Computed values

Compound, Symmetry, Functional, Remark, Formation enthalpy [eV atom⁻¹], experiment
osbornite (TiN), -, "MACE-MPA-0 (a learned potential that was trained on PBE), at its own relaxed structure and not DFT's", -, -1.72, "formation enthalpy = -334 kJ/mol, or -1.73 eV/atom"
inverse spinel CuFe2O4, Imma, r²SCAN, -, -1.40, "CuFe2O4 (phase not stated): formation enthalpy = -230.69 kcal/mol (single crystal, 298 K)"
YAlO3, Pnma, BLYP, -, -3.46, "formation enthalpy = -1813.4 kJ/mol (perovskite, 298 K)"
CuSO4, Pnma, PBE, -, -1.02, formation enthalpy = -1.333 eV/atom (298 K)
wolframite InNbO4, -, BLYP, -, -2.32, -
NaYbP2S6, P-1, BLYP, -, -0.79, -
NaCl-type NdN, -, r²SCAN, -, -1.60, formation enthalpy = -73 kcal/mol (NaCl type)
KPb2Cl5, P21/c, PBE+D3, it relaxed far from the starting structure, -1.53, -
Ni3Ti-type ZrPd3, -, r²SCAN, -, -0.85, "formation enthalpy = -337.6 kJ/mol (powder, direct synthesis calorimetry)"
KSbSe2, P-1, r2SCAN-L, -, -0.79, -
TlTaS3, Pnma, optB88-vdW, -, -0.91, -
hexagonal VSi2, -, optB88-vdW, -, -0.33, formation enthalpy = -30 kcal/mol (298 K)
brannerite-type MgV2O6, C2/m, r2SCAN+rVV10, -, -2.70, "formation enthalpy = -2200 kJ/mol (298 K, Kubaschewski's thermochemical tables)"
Ca2Ge, Pnma, AM05, -, -0.60, -
Eu3In2P4, Pnnm, vdW-DF-cx, -, -0.92, -
galena (PbS), Fm-3m, PBE+D3, -, -0.59, "formation enthalpy = -98.3 kJ/mol (cubic, 298 K)"
Na3VB6O13, P212121, LDA, -, -2.65, -
Eu3S4, I-43d, PBE, -, -1.96, -
BiTeCl, P63mc, revPBE+D3, -, -0.63, "formation enthalpy = -165 kJ/mol (give or take 0.023, at 298 K, from vapour pressures)"
γ-Si3N4, Fd-3m, r2SCAN-L, -, -0.96, "formation enthalpy = -776 kJ/mol, or -1.149 eV/atom (powder, oxide melt drop solution calorimetry)"
CsLaP4O12, P21, vdW-DF3-opt2, -, -2.58, -
TmPt3, Pm-3m, r2SCAN+D3, -, -1.18, "formation enthalpy = -364.4 kJ/mol, or -0.9442 eV/atom (powder, direct synthesis calorimetry)"
DyAs, Fm-3m, LDA, -, -1.59, "formation enthalpy = -78.1 kcal/mol, or -1.69 eV/atom (NaCl structure)"
NaCl-type SrTe, -, r2SCAN-L, -, -1.96, -
C15 ZrCr2, Fd-3m, PBE, -, -0.04, -
monoclinic KClO3, P21/m, MS2, -, -0.70, "formation enthalpy = -93.5 kcal/mol (monoclinic, 298 K)"
MnPd, Pm-3m, optB86b-vdW, -, -0.29, -
1T-SnSe2, -, "PET-MAD (a learned potential that was trained on r2SCAN), at its own relaxed structure and not DFT's", -, -0.41, formation enthalpy = -121.34 kJ/mol
Mn2SiO4, Pnma, "PET-OMATPES (a learned potential that was trained on r2SCAN), at its own relaxed structure and not DFT's", -, -2.44, formation enthalpy = -1730.5 kJ/mol (298 K)
forsterite (Mg2SiO4), -, B3LYP, -, -3.10, formation enthalpy = -2174 kJ/mol (298 K)
Dy4GaSbS9, Aea2, revPBE+D3, -, -1.71, -
TiRh3, Pm-3m, vdW-DF-cx, -, -0.64, -